DFT results

Crystal, Space group, Method, Remark, Bulk modulus [GPa], lab value
PbGeSiN₄, "Imma, #74", PBEsol, -, 205, -
CoSnCl₆, "R3̄, #148", r²SCAN, -, 33, -
Ge₂ZnS₂Te, "P3m1, #156", r²SCAN, doubtful: it relaxed to a cell whose proportions differ from the given one's by over 8%, 20, -
K₄Se₃S, "P3m1, #156", MACE-MPA-0 (machine-learned potential), -, 14, -
AuAlS2, C2/c, PET-OMat-S (machine-learned potential), -, 72, -
TaWMo2C4, P3m1, PBEsol, -, 364, -
Ba₃S₂Te, "P3̄m1, #164", PBEsol, -, 41, -
InGa₂P₂As, "I4̄m2, #119", PBEsol, -, 73, -
V₅RhAl₂, "P4̄m2, #115", PBEsol, -, 190, -
wurtzite BAs, P63mc, r²SCAN, -, 142, "BAs (zinc blende, F-43m): bulk modulus 148 GPa"
ilmenite CdSnO3, R-3, r²SCAN, -, 152, CdSnO3 (phase not stated): bulk modulus 185 GPa
TaZnGaMg, I-4m2, HISS, -, 114, -
La₂Au₃Ag, "Pmm2, #25", PBEsol, -, 79, -
ZnGa₂SeS₃, "Cm, #8", PET-OMat-S+D3(BJ) (machine-learned potential), -, 50, -
ZrTa₂AlC₂, "P6₃mc, #186", PBEsol, -, 198, -
Zn₂ZrO₄, "Imma, #74", PBEsol, -, 155, -